Compound & Space group & Case & Theory & Result & observed \\
\hline
MnP-type NiGe & - & +0.8% biaxial strain in the (001) plane & DFT-PBE & unit-cell parameter a 5.450 Å; b lattice parameter 3.505 Å; lattice parameter c 5.778 Å; ρ_calc 7.903 g/cm3; mean nearest-neighbour (NN) spacing 2.358 Å; distance from nickel to the closest atom in its first coordination shell 2.358 Å & NiGe (Pnma): a = 5.381, b = 3.428, c = 5.811 Å (diffraction, on the paper's own axes) \\
InAl2P2As & P3m1 & - & DFT (LDA) & mean atomic volume 22.3 Å³ per atom & - \\
BiSb3Se2Te4 & - & sheet, +0.5% uniaxial strain along a shortest lattice vector & HSE06@PBE & CBM depth below vacuum 4.17 eV & - \\
CsCNS & Pnma & - & HSE06@PBE & calculated smallest valence-to-conduction band gap at the same k-point 5.415 eV & - \\
ordered Nb0.75Ta0.25O2 & C222 & - & PET-MAD-S 1.6 (machine-learned potential) & mean atomic volume 11.9 Å³ per atom & - \\
Hf3Mo3Sn2 & R32 & -2.4% biaxial strain in the (11-20) plane & DFT (r2SCAN) & mean atomic volume 18.3 Å³ per atom & - \\
In2AlN3 & Immm & on the lattice of Sc2AlN3 & SevenNet-l3i5+D3(BJ) (machine-learned potential) & bulk modulus K 321 GPa & - \\
FePtNi3 & I4mm & -1% biaxial strain in the (001) plane & PET-OMat-S (machine-learned potential) & energy relative to the unstrained structure 1.652 meV per atom; average of the two in-plane principal stresses (tension taken as positive) -2.247 GPa & - \\
half-Heusler HfCoBi & F-43m & - & DFT-PBEsol & ε_s 27.9 & - \\
WMoS3Se & P3m1 & +0.5% biaxial strain in the (0001) plane & HSE06@PBE & calculated E_gap 1.20 eV & - \\
CuAl7 & C2/m & at 3 GPa & DFT-PBEsol & electronic density of states near the Fermi level (within about 0.2 eV) 0.367 states/eV per atom & - \\
Co2PtAl2 & I4/mmm & - & DFT-PBEsol & magnetic moment per atom 0.53 μ_B/atom & - \\